Simulation summary

Crystal & Symmetry & Case & Method & Volume [Å³ per atom] & expt. \\
\hline
Ni3Cu4Zn & P4mm & - & r2SCAN meta-GGA & 11 & - \\
ZnAg2GeTe4 & I-4 & - & r2SCAN+rVV10 & 30 & - \\
DySCl & P2_1/c & - & r2SCAN+rVV10 & 24 & - \\
perovskite calcium manganese oxide & Pnma & - & r2SCAN+U & 10 & - \\
GaY3Te2 & Immm & - & HSE06 hybrid DFT & 28 & - \\
Hf4C3 & C2/m & - & r2SCAN+rVV10 & 14 & - \\
Cu3Au-type Pt3V & - & - & r2SCAN meta-GGA & 15 & volume 14.59 Å³/atom (diffraction) \\
GaCa3N3 & P2_1/c & - & r2SCAN meta-GGA & 15 & - \\
gallium orthotantalate & I4_1md & NM calculation & r2SCAN meta-GGA & 11 & - \\
orthorhombic Y3Ge5 & - & - & r2SCAN meta-GGA & 22 & - \\
Cu2YTe3 & C2/m & - & r2SCAN meta-GGA & 28 & - \\
Pb3GeS4 & I4/mmm & - & r2SCAN+rVV10 & 25 & - \\
Ca6TeS5 & C2/m & - & HSE06 hybrid DFT & 25 & - \\
Mn13Ge2 & P-1 & - & r2SCAN meta-GGA & 15 & - \\
HgSi8S & R3m & - & r2SCAN+rVV10 & 21 & - \\
Cd4MgSc3 & P4/mmm & - & r2SCAN meta-GGA & 22 & - \\